Calculated properties

| Crystal | Symmetry | Case | Theory | Gibbs free energy relative to the stable Pourbaix phases at 0.6 V and pH 7 [eV per atom] | Fraction of non-O, non-H atoms dissolved or released as gas at pH 7 and 0.6 V [%] | Volume of oxygen-bearing solid decomposition products relative to the original volume at 0.6 V and pH 7 |
|---|---|---|---|---|---|---|
| SrCoSi2O6 | C2/c | pH: 7 | a Pourbaix diagram (r²SCAN+U, with tabulated energies of ions and oxides) | 0.11 | 100 | 0.0 |